Simulation summary

According to HSE06+D3(BJ), Mo2TiS8 in #164 (at 1 GPa) has a cell volume per atom of 21.3 Å^3/atom.
According to DFT-r2SCAN, LaBaNO in #29 has a cell volume per atom of 23.3 Å^3/atom.
At the PET-OMat-S (machine-learned potential) level, V5MnB8 in #5 (-0.5% biaxial strain in the (100) plane) shows a cell volume per atom of 8.3 Å^3/atom.
At the SevenNet-0 (machine-learned potential) level, AgPd2IrO6 in #146 shows a cell volume per atom of 12.1 Å^3/atom.
At the r2SCAN-L level, CeIrAl4Ga2 in P4/mmm shows a cell volume per atom of 18.3 Å^3/atom.
According to r2SCAN+D3(BJ), C6H8O4 in #1 (+2.4% biaxial strain in the (010) plane) has a cell volume per atom of 8.8 Å^3/atom. As measured, unstrained C6H8O4 (P1) has a volume of 9.21 Å³/atom (293 K, diffraction).
At the DFT-r2SCAN level, SrCuZnAs2 in C2 shows a cell volume per atom of 20.5 Å^3/atom.
According to r2SCAN+rVV10, ReSn3S2Se6 in P3m1 has a cell volume per atom of 24.3 Å^3/atom.
According to PET-MAD-S 1.6 (machine-learned potential), Ti4InPbN2 in P-6m2 has a cell volume per atom of 14.9 Å^3/atom.
At the DFT (LDA) level, AgAsF4 in #123 shows a cell volume per atom of 12.4 Å^3/atom.
At the DFT-r2SCAN level, Hf2VSi2 in P4/mbm shows a cell volume per atom of 16.3 Å^3/atom.
At the r2SCAN+rVV10 level, MgZn2Cl6 in C2/m (-2.25% biaxial strain in the (001) plane) shows a cell volume per atom of 20.9 Å^3/atom.
According to PBEsol+D3(BJ), In4P2BiSb in #25 has a cell volume per atom of 30.0 Å^3/atom.
At the MACE-MPA-0 (machine-learned potential) level, scheelite-type SrMoO4 in I41/a (at 12 GPa) shows a cell volume per atom of 13.5 Å^3/atom. When SrMoO4 (I41/a) at ambient pressure is measured, the volume is 14.55 Å³/atom (diffraction).
According to DFT-r2SCAN, Co2Mo3V4 in #164 (at 8 GPa) has a cell volume per atom of 12.9 Å^3/atom.
At the PET-MAD-S 1.6 (machine-learned potential) level, YIn2AlN4 in I4/mmm shows a cell volume per atom of 12.2 Å^3/atom.
At the DFT-r2SCAN level, Nb4B2SnSe in #187 shows a cell volume per atom of 15.8 Å^3/atom.
At the optB88-vdW level, CuHSe in #40 shows a cell volume per atom of 15.5 Å^3/atom.
At the DFT-PBEsol level, Cr2YSi2 in #139 (-2% biaxial strain in the (001) plane) shows a cell volume per atom of 15.3 Å^3/atom.
According to DFT-r2SCAN, SnPbSeTe in #25 (+2.4% biaxial strain in the (001) plane) has a cell volume per atom of 32.4 Å^3/atom.
According to HSE06+D3, C6H3Br3 in #15 has a cell volume per atom of 17.0 Å^3/atom.
At the PET-OMat-S (machine-learned potential) level, GaMo4Te4Se4 in #216 (-0.75% biaxial strain in the (001) plane) shows a cell volume per atom of 23.5 Å^3/atom. Experimentally, unstrained GaMo4Te4Se4 (F-43m) has a volume of 23.03 Å³/atom (diffraction).
According to r2SCAN+D3(BJ), C2H7N3Se2 in #2 has a cell volume per atom of 10.4 Å^3/atom.
According to rev-vdW-DF2, IrSeF in #156 has a cell volume per atom of 16.7 Å^3/atom.
At the PET-OMat-S (machine-learned potential) level, Al3Cu2CoTaScLi in #6 shows a cell volume per atom of 15.2 Å^3/atom.
According to PET-MAD-S 1.6+D3(BJ) (machine-learned potential), skippenite (Bi2Se2Te) in #166 (+2.4% uniaxial strain along [0001]) has a cell volume per atom of 31.1 Å^3/atom. Measurements on unstrained Bi2Se2Te (R-3m) find a volume of 29.43 Å³/atom (diffraction).
According to DFT-PBEsol, GaCd2CuSe4 in #31 has a cell volume per atom of 24.7 Å^3/atom.
At the LAK level, ScTe in P63/mmc (+2% biaxial strain in the (0001) plane) shows a cell volume per atom of 27.0 Å^3/atom. Experiment gives unstrained ScTe (P63/mmc) a volume of 24.71 Å³/atom (293 K, diffraction).
At the DFT (LDA) level, CdPtLa2Mg4 in #38 shows a cell volume per atom of 23.4 Å^3/atom.
According to MACE-MPA-0 (machine-learned potential), TiCaGe2O7 in #5 has a cell volume per atom of 12.8 Å^3/atom.
According to r2SCAN+D3(BJ), C14H12O8S4 in #2 has a cell volume per atom of 11.0 Å^3/atom. In experiments on it, the volume is 11.43 Å³/atom (100 K, diffraction).
According to MACE-MPA-0 (machine-learned potential), AgAlGeO4 in I-4 (I-4 order with 100% unlike pairs) has a cell volume per atom of 15.1 Å^3/atom.